Simulation summary

crystal & symmetry & system & measured & functional & work function [eV] \\
\hline
PdSe$_{2}$ (palladium diselenide) & Pa$\bar{3}$, #205 & (010) slab, film 9.5 angstroms in thickness & PdSe2 (puckered pentagonal layered, Pbca): work function 4.88 eV (film, 20 layers, Kelvin probe force microscopy) & DFT-r2SCAN & 4.99 \\